DFT results

crystal & symmetry & method & shear modulus G [GPa] & tensile modulus [GPa] & Poisson's ratio ν & D_calc [g/cm³] & bulk modulus of elasticity [GPa] & universal elastic anisotropy index & experiment \\
\hline
Mg₅ZnIn intermetallic & P4/mmm, no. 123 & r²SCAN & 23.0 & 58.6 & 0.27 & 3.23 & 43.1 & 0.33 & - \\
stannite-type Cu₂MgSnS₄ & - & r²SCAN & 26.5 & 70.7 & 0.33 & 4.01 & 71.3 & 1.0 & - \\
Cr(PO4)F & P-1 & r²SCAN+U & 39.2 & 95.8 & 0.22 & 3.41 & 48.0 & 6.5 & - \\
Sc₅Co₄Rh intermetallic & P4/mmm, no. 123 & r²SCAN & 67.0 & 167 & 0.24 & 5.96 & 109 & 0.11 & - \\
Ag3Sn & Cmcm & r²SCAN & 26.7 & 72.8 & 0.36 & 9.75 & 89.0 & 0.06 & Ag3Sn (Cu3Ti type (oP8), Pmmn): density = 9.93 g/cm³; Ag3Sn (Pmmn): Young's modulus = 75 GPa (nanoindentation) \\
silver bismuth iridium oxide AgBi₂IrO₆ & R3, no. 146 & r²SCAN & 20.6 & 57.4 & 0.39 & 9.50 & 71.1 & 1.7 & - \\
calcium aluminum phosphide Ca₃AlP₃ & P2₁/c, no. 14 & r²SCAN & 32.2 & 80.8 & 0.25 & 2.44 & 54.2 & 0.21 & - \\
CaScBi intermetallic & I4/mmm, no. 139 & r²SCAN+rVV10 & 31.7 & 78.3 & 0.23 & 5.69 & 49.0 & 0.20 & - \\